Ge3Si3N8 (P-6, no. 174)
functional: HSE06
calculated largest E_g near the Fermi energy: 4.684 eV
calculated ε(lowest unoccupied) − ε(highest occupied): 4.684 eV

rhombohedral perovskite LaCoO3, Fe on the Co site (Fe_Co), 1 in 8
functional: PBEsol
remark: doubtful
mean density of states in a window of roughly ±0.4 eV centred on E_F: 0.547 states/eV per atom
spin polarization ratio near the Fermi energy: -45.20 %

PbSiGe2 (Pmn2_1, no. 31), (100) surface, 8.4 Å film
functional: PBEsol
calculated min. direct gap: 0.314 eV

Sb2S3 (Pnma)
functional: PBE+D3(BJ)
unit-cell parameter a: 11.15 angstrom
lattice parameter b: 3.839 angstrom
lattice constant c: 10.92 angstrom
measured: a = 11.314, b = 3.837, c = 11.234 Å (X-ray diffraction, on the paper's own axes)

Mg2SnGeO6 (R3, no. 146), In on the Ge site (In_Ge), 1 in 4
functional: PBEsol
unit-cell parameter a: 5.177 angstrom
lattice constant c: 13.97 angstrom
⟨d⟩ from the doped site to its 6 NNs: 2.147 angstrom
ΔV_atom/V_atom: 2.701 %

In2SeS (R3m, no. 160)
functional: PBE+D3(BJ)
unit-cell parameter a: 3.949 angstrom
lattice constant c: 24.43 angstrom
mass density: 5.143 g/cm^3
mean nearest-neighbour distance: 2.592 angstrom
mean interlayer distance: 8.145 angstrom

WTiO4 (Pmn2_1, no. 31), (100) surface, 4.3 Å film
functional: PBEsol
electron work function: 4.39 eV

B1 RbF
functional: HSE06
calculated bandgap: 7.45 eV
measured: band gap 10.3 eV

Al2NAs (P3m1, no. 156)
functional: MACE-MPA-0 (machine-learned potential)
volume per atom: 16.0 Å3/atom

HfZrSe4, isolated sheet
functional: r2SCAN
CBM depth below vacuum: 5.04 eV

Au (Fm-3m, no. 225), (311) surface, 3.7 Å film
functional: PBEsol
electron work function: 5.27 eV
measured: Au (fcc (A1), Fm-3m): work function 4.9 eV

GaAl2As3 (P3m1), (11-20) surface, 4.0 Å film
functional: r2SCAN
specific surface energy: 0.65 J m-2

W3GeSi5 (Fmm2, no. 42), As on the Si site (As_Si) (next to 3 Ge, 2 Si and 5 W), 1 in 15
functional: PET-OMAD-S (machine-learned potential)
ΔE_sub: 1.00 eV

BN (P-6m2), sheet, 1 layer
functional: PBE0@PBE
CBM depth below vacuum: 0.68 eV
measured: BN (cubic, F-43m): electron affinity -0.3 eV

InGa2P3 (Imm2, no. 44), (010) surface, 11.8 Å film
functional: optB88-vdW
remark: doubtful: it includes the strain energy of another functional's geometry
specific surface energy: 0.89 J m-2

Ga3Al2As5 (R3m, no. 160), (11-20) surface, 8.1 Å film
functional: PBE
IP: 5.11 eV